crystal	symmetry	system	functional	result	measured
ZrSnSe2S2	Cmmm	superlattice period 3 + 3	GGA-PBEsol	density 4.852 g/cm³; mean distance to the nearest neighbour 2.555 Å; lattice constant a 8.742 Å; lattice constant b 8.795 Å; lattice constant c 11.54 Å; mean distance from S to its 3 nearest neighbours 2.558 Å	-
ordered Mo3Si0.5Ge0.5	Pm-3	superlattice period 1 + 1	DFT-LDA	density of states within about 0.4 eV of the Fermi level 0.452 states/eV per atom	-
Pb2CSn	P3m1	-	PET-OMAD-S (machine-learned potential)	elastic constant C44 1.78 GPa; highest zone-centre vibration of the computed cell 524.7 cm⁻¹; Poisson's ratio (Hill average) 0.416	-
MoSe2	-	2D form, bilayer, parallel stacking, Se over Mo	PBE+D3(BJ)	lattice constant a 3.280 Å; mean distance to the nearest neighbour 2.527 Å; height between the outermost atoms 9.704 Å; spacing of the two layers' centres 6.355 Å	-
CoNiAsP	P3m1	1 + 1 superlattice	SevenNet-0 (machine-learned potential)	elastic Debye temperature 278.1 K	-
SnSe2	-	sheet	r2SCAN+D3(BJ)	energy of formation -0.36 eV per atom	-
CoNiAs2	P-3m1	-	r²SCAN	density of states within about 0.4 eV of the Fermi level 0.603 states/eV per atom	-
Ba2Ag2BiAs	P-6m2	1 + 1 superlattice	GGA-PBEsol	bulk modulus 45 GPa	-
SrS2	I4/mmm	-	HSE06@PBE	calculated band gap 2.63 eV	SrS2 (C2/c): band gap 2.47 eV (nanostructure, diffuse reflectance)
ordered Ba0.5Sr0.5Zr0.5Ti0.5O3	Pm	superlattice period 1 + 1	GGA-PBEsol	highest zone-centre vibration of the computed cell 745.3 cm⁻¹	-
SnSSe	-	2D form, two monolayers stacked with a 180° twist, sulfur above selenium	optB86b-vdW	binding energy of the two layers 0.203 J/m²	-
B4AsPSb2	R3m	1 + 1 superlattice	DFT-LDA	volume 15.0 Å³ per atom	-